DFT results

InGaAlP3 (space group P3m1); DFT-r2SCAN; volume: 22 Å³/atom
LaNi3Cu2 (space group P6/mmm); PET-OMat-S (machine-learned potential); volume: 15 Å³/atom
orthorhombic GaPtYSr (space group Amm2, #38); DFT-PBEsol; volume: 25 Å³/atom
Ge2Sn4SiC (space group Amm2); HISS; volume: 24 Å³/atom
tetragonal gallium mononitride (space group P4₂/mnm, #136), at 4 gigapascals; GFN1-xTB (tight binding); volume: 13 Å³/atom; vs expt.: GaN (P63mc) at ambient pressure: volume 11.52 Å³/atom (diffraction)
tetragonal Pd₂TiSc (space group P4/mmm, #123); DFT-r2SCAN; volume: 17 Å³/atom
tetragonal NiIr₃Si₂ (space group P4̄m2, #115); DFT-r2SCAN; volume: 14 Å³/atom
rhombohedral ordered In₀.₂Ga₀.₈P₀.₂As₀.₈ (space group R3m, #160), (0001) biaxial strain, ε = +1.5%; DFT-PBEsol; volume: 24 Å³/atom
rhombohedral YTlS₂ (space group R3m, #160); rSCAN; volume: 26 Å³/atom
hexagonal PdBaO₃ (space group P6₃22, #182); SevenNet-l3i5 (machine-learned potential); volume: 18 Å³/atom
orthorhombic Ga₂Cu₃Y (space group Cmmm, #65); OFR2; volume: 15 Å³/atom
monoclinic ZrIn₂F₆ (space group C2/m, #12), ε_[100] = +1%, uniaxial; r2SCAN+SOC; volume: 19 Å³/atom